DFT results

LDA predicts that Zr3Ta2AlC2(11-20) surface (#156) (slab thickness = 4.7 Å) (remark: doubtful: it includes the strain energy of another functional's geometry) has a surface energy σ of 2.64 J/m2.
HSE06 predicts that orthorhombic cesium permanganate(0 0 1) surface (#62) (slab thickness = 4.0 Å) has an E_vac − E_VBM of 8.23 eV.
OFR2 gives the point defect H_i^{0} in Au2CuSnTe4 (#121) (pure-element reservoirs, 32-atom supercell) (remark: doubtful: it includes the strain energy of another functional's geometry) an energy of formation of 0.56 eV.
PET-OMat-S (machine-learned potential) predicts that Zr2Nb2BiSb (Cmcm) has a Hill shear modulus of 24.48 GPa, a modulus of elasticity (Hill average) of 68.54 GPa, a max. Γ phonon freq. (computed cell) of 239.8 cm⁻¹, an E_mix (ref. ZrNbSb and ZrNbBi, both I4/mmm) of 10.90 meV atom⁻¹, a Poisson's ratio (Hill) of 0.400 and a polycrystalline P-wave velocity of 4.094 km s⁻¹.
PBEsol predicts that RuCo4InGa2 (#139) has a magnetization M of 0.12 μ_B/atom.
SOGGA11 gives Mn3Ge (#166) a density of states N(E) averaged over approximately E_F ± 0.4 eV of 1.475 states/eV per atom, a spin polarization near the Fermi level of 37.64 % and a highest spin magnetic moment among all atomic sites of 1.744 μB. Experiment gives Mn3Ge (P63/mmc) an ordered moment of 2.5 μB (for Mn, roughly, at 100 K, by neutron diffraction, on a powder).
r2SCAN+SOC predicts that TiIr2Ga(1 0 0) surface (#139) (slab thickness = 6.1 Å) has a theoretical E_g of 0.00 eV.
r²SCAN predicts that As substituting for S in Be2Zn3SSe4 (I-4m2) (1 in 5) has a substitution energy of 2.67 eV.
HSE06 gives Pd3Cu2In(0 1 0) surface (#65) (slab thickness = 12.3 Å) (remark: doubtful: it includes the strain energy of another functional's geometry) a surface energy σ of 1.18 J/m2.
r2SCAN+rVV10 gives the point defect Fe_Ni (site 1 of 5) in TaNi14Ga (#123) (1 in every 28 substituted) a density of states N(E) averaged over approximately E_F ± 0.4 eV of 0.865 states/eV per atom, a spin polarization near the Fermi level of -62.41 %, a M_tot per cell of 15.25 μB and a highest spin magnetic moment among all atomic sites of 3.296 μB.
rev-vdW-DF2 predicts that the point defect V_Sn^{0} (site 3 of 3) in ordered Sn0.3Ge0.7 (#44) (Sn-rich environment, 30 atoms per supercell) (remark: doubtful: it includes the strain energy of another functional's geometry) has an energy of formation of 1.72 eV.
BEEF-vdW predicts that RhCo(1 1 0) surface (#99) (slab thickness = 7.4 Å) (remark: doubtful: it includes the strain energy of another functional's geometry) has a surface energy σ of 2.23 J/m2.
r²SCAN gives the (11-20) surface of NiCu4Al2 (R3m) (4.0 Å film) a density of states N(E) averaged over approximately E_F ± 0.2 eV of 0.662 states/eV per atom.
MS1 predicts that ordered In0.75Ga0.25Te0.375Se0.375S0.25 (#8) has a theoretical E_g of 0.50 eV.
PET-OMat-S (machine-learned potential) predicts that Ag3Au3Cu (#44) has a bulk modulus B of 112 GPa.
vdW-DF2 gives Ni substituting for Si in Co2FeSi (Fm-3m) (1 in 8) a density of states N(E) averaged over approximately E_F ± 0.4 eV of 1.000 states/eV per atom, a spin polarization near the Fermi level of -56.99 %, a M_tot per cell of 42.39 μB and a highest spin magnetic moment among all atomic sites of 2.749 μB.